Calculated properties

formula  space group  case  lab value  method  remark  result
Al2W3ZrC2  P3m1, #156  -  -  PBEsol  -  crystallographic density Dx 10.79 g cm⁻³; mean nearest-neighbour (NN) spacing 2.292 angstrom; unit-cell parameter a 3.062 angstrom; c-axis length 13.65 angstrom; mean distance between the zirconium site and the 3 closest atoms 2.236 angstrom
cubic boron phosphide  -  +2.25% shear strain between [110] and [001]  unstrained BP (zincblende, F-43m): electron mass 0.67 m_e (300 K)  revPBE  doubtful  effective mass of electrons 0.32 m_e
rock-salt magnesium sulfide  Fm-3m, #225  -  volume 17.61 Å³/atom (diffraction)  LAK  -  mean atomic volume 17.6 Å³/atom
osmium disulfide (OsS2)  Pnnm, #58  -  -  PBEsol  without LO-TO splitting  ω_max(Γ) 516 cm-1